DFT results

crystal  symmetry  system  functional  remark  result  experiment
chalcopyrite copper aluminum sulfide  -  self-trapped electron  r2SCAN  no self-trapped carrier was found  polaron self-trapping energy 0.00 eV  -
As2Se3  C2/m  -  r2SCAN+rVV10  -  formation energy -0.1 eV per atom  As2Se3 (P21/c): formation enthalpy = -86.11 kJ/mol, or -0.1785 eV/atom (powder, 298.15 K, fluorine combustion calorimetry)